Computed values

According to r²SCAN+rVV10, Hf2S3Se (Pm) has a volume of 23.1 Å³/atom. According to HSE06, alpha-copper gallium oxide has a volume of 11.0 Å³/atom. In experiments on it, the volume is 11.32 Å³/atom (diffraction). According to mBEEF, cubic VIrPb (F-43m) has a volume of 19.0 Å³/atom. According to rMS-RPBEl, tetragonal Zr$_3$MoRu$_2$ (P4/mmm) has a volume of 17.7 Å³/atom. At the r²SCAN level, hexagonal WRh$_3$ (P6$_3$/mmc) shows a volume of 14.0 Å³/atom. Experiment gives it a volume of 14.00 Å³/atom (diffraction). At the HSE06 level, tetragonal NaCaAsO$_4$ (I-4) shows a volume of 17.8 Å³/atom. As measured, NaCaAsO4 (Pnma) has a volume of 14.32 Å³/atom (173 K, diffraction). At the HSE06 level, KNaCu2Se2 (P-3m1) shows a volume of 22.4 Å³/atom. At the HSE06 level, monoclinic Ag$_2$CdSiSe$_3$Te (Cm) (ε$_{biax}$ = -1.5% in the (100) plane) shows a volume of 26.8 Å³/atom. According to PBEsol, cubic cesium oxide (Cs$_2$O) (Fm-3m) has a volume of 29.6 Å³/atom. When Cs2O (R-3m) is measured, the volume is 33.10 Å³/atom (diffraction). According to LDA, CuO (P42/mmc) has a volume of 10.3 Å³/atom. In the lab, CuO (C2/c) shows a volume of 10.11 Å³/atom (diffraction). According to r²SCAN, rhombohedral ScPt$_2$Ga$_4$ (R-3m) has a volume of 16.6 Å³/atom. According to r²SCAN+D3(BJ), monoclinic Mo$_2$WSe$_6$ (Cm) (under an applied pressure of 1.5 GPa) has a volume of 19.9 Å³/atom. According to PET-MAD-S 1.6 (machine-learned potential), hexagonal RbAgSe (P6$_3$/mmc) has a volume of 29.8 Å³/atom. According to SG4, tetragonal ordered CaS$_{0.5}$Te$_{0.5}$ (P4/mmm) has a volume of 27.1 Å³/atom. At the PET-OMAD-S (machine-learned potential) level, tetragonal SrLaRu$_2$Ge$_2$ (P4mm) shows a volume of 21.9 Å³/atom. According to PET-MAD-S 1.6 (machine-learned potential), orthorhombic Ca$_2$Cl$_3$F (Pmn2$_1$) has a volume of 21.4 Å³/atom.